Q: What does PBEsol+D3 give for In (I41/amd)?
A: The calculated band gap Eg is 0.0 eV.
In experiments on In (phase not stated), the band gap is 0 eV (a metal, no gap).

Q: What does DFT (PBE) give for orthorhombic NiGe (Pnma) (+1.12% shear strain between [100] and [010])?
A: The mean density of states in a window of roughly ±0.2 eV centred on EF is 0.277 states/eV per atom.

Q: What does RPBE give for ordered In0.5Ga0.5N (Pmn2_1, No. 31) (+2% uniaxial deformation along [010], cell otherwise fixed)?
A: The calculated min. direct gap is 0.352 eV.
In experiments on In0.5Ga0.5N (alloy, wurtzite, P63mc), the band gap is 1.75 eV (film, 295 K, optical absorption).

Q: What does DFT (PBEsol) give for Sc2Ti2O7 (C2/m, No. 12)?
A: The E_form is -3.3 eV atom⁻¹.